Simulation summary

L12 LuPt3 (space group No. 221) was studied in HSE06 hybrid DFT, where its net magnetization equals 0.14 Bohr magnetons per atom. Within an optimally tuned hybrid with spin-orbit coupling, pyrite-type RuS2 (on the r2SCAN structure) is found to have a theoretical minimum direct band gap of 1.38 eV. As measured, RuS2 (Pa-3) has a smallest direct gap of 1.85 eV. Within revTPSS, V2GeC MAX phase is found to have a formation energy from the elements of -0.60 eV/atom. hexagonal Lu5Si3 (space group No. 193) was studied in r2SCAN meta-GGA, where its E_coh equals 5.20 eV/atom. Within r2SCAN meta-GGA, cubic perovskite BaTiO3 is found to have a bulk modulus B of 180 GPa. When it is measured, the bulk modulus is 200 GPa (cubic perovskite). C40 CrSi2 (space group P6222) was studied in DFT (PBEsol), where its cell length a equals 4.368 Å and its lattice parameter c equals 6.321 Å. Measurements on it find a = 4.422 Å. Within r²SCANh, tetragonal ThOSe (space group No. 129) is found to have a theoretical minimum direct band gap of 1.76 eV. Measurements on it find a band gap of 1.65 eV (single crystal, single-crystal optical absorption). trigonal Bi4GeTe7 (space group No. 164) was studied in OFR2, where its formation energy from the elements equals -0.21 eV/atom. Experimentally, it has a formation enthalpy of -231.7 kJ/mol, or -0.2001 eV/atom (298 K, EMF).